G0W0 with the Wannier-Mott model (from r²SCAN) run on tetragonal Rb2SnTe5 (I4/mcm) (remark: with the binding by the Wannier-Mott model) finished: computed optical gap E_opt from G_0W_0 plus the Bethe-Salpeter equation = 1.18 eV, energy of the lowest-lying direct excitonic state at the G₀W₀+BSE level = 1.18 eV
HSE06 hybrid DFT run on tetragonal Al2BiP (I-42d) finished: computed electronic band gap = 1.45 eV
r2SCAN meta-GGA run on Ba3In2O5Cl2 (I4/mmm) finished: computed direct gap Eg^dir = 2.95 eV
r2SCAN meta-GGA run on tetragonal Nb21S8 (I4/m) finished: bulk elastic modulus = 192 GPa
r2SCAN meta-GGA run on hexagonal Nb3S4 (12-30) (P6_3/m) finished: specific surface energy = 0.94 J/m²
r2SCAN meta-GGA run on tetragonal Al3CuP2Se2 (P-4m2) finished: average volume per atom = 21.1 Å³/atom
r2SCAN meta-GGA run on AgAuO2 (P21/c) finished: shear modulus = 21 GPa, E-modulus = 58 GPa
r2SCAN meta-GGA run on scheelite-type BaMoO4 (I4_1/a) finished: magnetization M = 0.00 Bohr magnetons per atom
r2SCAN meta-GGA run on orthorhombic RhZr5 (201) (Cmcm) finished: specific surface energy = 1.77 J/m²
r2SCAN meta-GGA run on triclinic Li3PdSr (P-1) finished: shear modulus = 6.4 GPa, E-modulus = 17.4 GPa
r2SCAN meta-GGA run on orthorhombic AlGdY (Pnma) finished: bulk elastic modulus = 54 GPa
r2SCAN meta-GGA run on rhombohedral Ca5La3S8 (R-3m) finished: shear modulus = 42 GPa, E-modulus = 105 GPa
r2SCAN meta-GGA run on tetragonal GaLaPt2Si (102) (P4/nmm) finished: specific surface energy = 1.32 J/m²
r²SCAN+U run on triclinic Bi2FeGaO6 (P1) finished: largest atomic magnetic moment = 3.77 μB, μ0M = 0.00 T, min(E_non-FM) − EFM = -78 meV per magnetic atom
r2SCAN meta-GGA run on orthorhombic AsDy3S2 (Immm) finished: E_form = -2.15 eV atom⁻¹
r2SCAN meta-GGA run on cubic SnZnZr6 (Fm-3m) finished: shear modulus = 55 GPa, E-modulus = 139 GPa
AMSET (on r²SCAN's bands) run on tetragonal CuInMg2Se4 (I-42m), light: 638, lifetime: 1, gap: HSE06, bands: semilocal finished: electron drift mobility in the PV cell = 383.5 cm²/Vs, μh in the photovoltaic cell = 13.9 cm²/Vs
r2SCAN meta-GGA run on orthorhombic EuIn4Ni (Cmcm) finished: average volume per atom = 22.7 Å³/atom
a learned potential, Reuss's bound at 300 K, on a structure that the potential relaxed and DFT didn't run on zincblende GaP finished: KR (300 K, MLIP) = 89.1 GPa; vs experimental value: bulk modulus 88.7 GPa (zincblende)
HSE06 hybrid DFT run on trigonal SSeZr (P3m1) finished: computed electronic band gap = 1.32 eV; vs experimental value: SSeZr (alloy, P-3m1): band gap 1.32 eV (optical absorption)
r2SCAN meta-GGA run on orthorhombic IrMo5Nb6 (Immm) finished: average volume per atom = 16.6 Å³/atom
r²SCAN+rVV10 run on AlSiCN (Pmm2) finished: bulk elastic modulus = 217 GPa
a search for hops corrected in HSE06 (with a learned potential, which alone relaxed some or all structures) run on cubic Li2O (Fm-3m), ion: Li, by: vacancy, directions: 1 finished: activation energy for lithium migration by the vacancy mechanism along the most favourable path, calculated with HSE06 = 0.27 eV
G0W0 with the Wannier-Mott model (from r²SCAN) run on Li2CdGeS4 (Pmn21) (remark: with the binding by the Wannier-Mott model) finished: computed optical gap E_opt from G_0W_0 plus the Bethe-Salpeter equation = 3.97 eV, energy of the lowest-lying direct excitonic state at the G₀W₀+BSE level = 3.97 eV; vs experimental value: optical gap 3.1 eV (at an unstated temperature, by diffuse reflectance)
r2SCAN meta-GGA run on orthorhombic Ge4Mn4Sc3 (Immm) finished: average volume per atom = 17.1 Å³/atom
r2SCAN meta-GGA run on L10 CrPt finished: average volume per atom = 14.3 Å³/atom
HSE06 hybrid DFT run on trigonal As2MgO6 (P-31m) finished: computed electronic band gap = 5.47 eV
r²SCAN+rVV10 run on monoclinic CaFeLaO6Sn (Pc) finished: largest atomic magnetic moment = 3.91 μB, μ0M = 0.00 T, min(E_non-FM) − EFM = -31 meV per magnetic atom
DFT-LDA run on Sc4Ru7Ge6 (Im-3m) finished: E_form = -0.66 eV atom⁻¹
r2SCAN meta-GGA run on tetragonal MoPd8 (I4/mmm) finished: magnetization M = 0.00 Bohr magnetons per atom
r²SCAN+DMFT at 600 K with a fixed double counting run on orthorhombic BaKMn4P4 (Cmmm) finished: magnetic-ion share of the DMFT DOS at the gap edge where that share is smaller (0 if gapless or if a wide band sets the gap) = 0.00 %
r²SCANh run on angelellite (As2Fe4O11) finished: E_form = -1.62 eV atom⁻¹